Computed values

monoclinic In<sub>2</sub>AlP<sub>3</sub> (No. 9), (010) surface, d<sub>slab</sub> = 10.5 Å
functional: PBEsol+D3(BJ)
E<sub>vac</sub> − E<sub>CBM</sub>: 3.91 eV

wolframite-type ScNbO<sub>4</sub>, (001) surface, d<sub>slab</sub> = 10.1 Å
functional: DFT-PBEsol
E<sub>vac</sub> − E<sub>CBM</sub>: 3.71 eV

CuPt-ordered In<sub>2</sub>PAs (No. 160), (11-20) surface, d<sub>slab</sub> = 6.3 Å
functional: DFT-PBEsol
E<sub>vac</sub> − E<sub>CBM</sub>: 4.64 eV

zincblende AlP, (110) surface, d<sub>slab</sub> = 15.6 Å
functional: DFT-PBE
E<sub>vac</sub> − E<sub>CBM</sub>: 4.46 eV

alpha-LiAlO<sub>2</sub>, (11-20) surface, d<sub>slab</sub> = 8.5 Å
functional: DFT-PBE
E<sub>vac</sub> − E<sub>CBM</sub>: 2.35 eV

monoclinic WMoTe<sub>4</sub> (No. 8), free-standing 2D crystal, 2L
functional: HSE06@PBE
remark: doubtful
E<sub>vac</sub> − E<sub>CBM</sub>: 3.42 eV

InP, (110)-oriented film, around 8 Å in thickness
functional: LAK
E<sub>vac</sub> − E<sub>CBM</sub>: 3.78 eV

orthorhombic WMoO<sub>6</sub> (No. 31), free-standing 2D crystal, 1-layer
functional: r2SCAN+rVV10
remark: doubtful
E<sub>vac</sub> − E<sub>CBM</sub>: 7.12 eV

Al<sub>3</sub>BN<sub>4</sub>, free-standing 2D crystal
functional: HSE06@PBE
E<sub>vac</sub> − E<sub>CBM</sub>: 2.10 eV

rock-salt RbH (Fm-3m), (110) surface, 12.6 Å film
functional: HSE06@PBE
E<sub>vac</sub> − E<sub>CBM</sub>: 0.75 eV

orthorhombic SnSiO<sub>4</sub> (No. 65), (010) surface, d<sub>slab</sub> = 6.4 Å
functional: PW91
E<sub>vac</sub> − E<sub>CBM</sub>: 5.81 eV

monoclinic SnGeTe<sub>2</sub> (No. 8), (010) surface, d<sub>slab</sub> = 4.3 Å
functional: DFT-PBE
E<sub>vac</sub> − E<sub>CBM</sub>: 3.94 eV

trigonal MgSiAs<sub>2</sub> (No. 156), (11-20) surface, d<sub>slab</sub> = 4.0 Å
functional: DFT-PBEsol
E<sub>vac</sub> − E<sub>CBM</sub>: 4.17 eV

Mo2SeS3, sheet
functional: DFT-PBEsol
E<sub>vac</sub> − E<sub>CBM</sub>: 4.01 eV

rhombohedral ZnSiN<sub>2</sub> (No. 160), (11-20) surface, d<sub>slab</sub> = 9.1 Å
functional: PW91
E<sub>vac</sub> − E<sub>CBM</sub>: 4.13 eV

ZrO<sub>2</sub>, (010)-oriented film, around 10 Å in thickness
functional: AM05
E<sub>vac</sub> − E<sub>CBM</sub>: 3.73 eV

orthorhombic Na<sub>2</sub>Mg<sub>2</sub>SbAs (No. 51), (110) surface, d<sub>slab</sub> = 9.0 Å
functional: DFT-PBEsol
E<sub>vac</sub> − E<sub>CBM</sub>: 3.17 eV

InGaSTe, free-standing 2D crystal
functional: DFT-PBEsol
remark: doubtful
E<sub>vac</sub> − E<sub>CBM</sub>: 3.68 eV

monoclinic SnPtSSe<sub>3</sub> (No. 6), free-standing 2D crystal, 2L
functional: rev-vdW-DF2
remark: doubtful
E<sub>vac</sub> − E<sub>CBM</sub>: 4.81 eV

monoclinic Sb<sub>4</sub>Se<sub>3</sub>Te<sub>3</sub> (No. 8), free-standing 2D crystal, 1-layer
functional: r2SCAN+rVV10
remark: doubtful
E<sub>vac</sub> − E<sub>CBM</sub>: 4.62 eV

monoclinic ZnSnO<sub>3</sub> (No. 12), (100) surface, d<sub>slab</sub> = 19.0 Å
functional: DFT-PBE
E<sub>vac</sub> − E<sub>CBM</sub>: 5.56 eV

CdTe, (110)-oriented film, ≈12 Å thick, Te → Se substitution at the outermost Te sites
functional: DFT-PBE
E<sub>vac</sub> − E<sub>CBM</sub>: 4.43 eV

epsilon-InSe (P-6m2), sheet, 3 layers
functional: PBE+D3(BJ)
E<sub>vac</sub> − E<sub>CBM</sub>: 4.71 eV
expt.: InSe (layered, R3m): electron affinity 4.45 eV (few layers)

monoclinic Ga<sub>8</sub>Se<sub>7</sub>S (No. 8), free-standing 2D crystal, 2L
functional: PBE+D3(BJ)
remark: doubtful
E<sub>vac</sub> − E<sub>CBM</sub>: 4.06 eV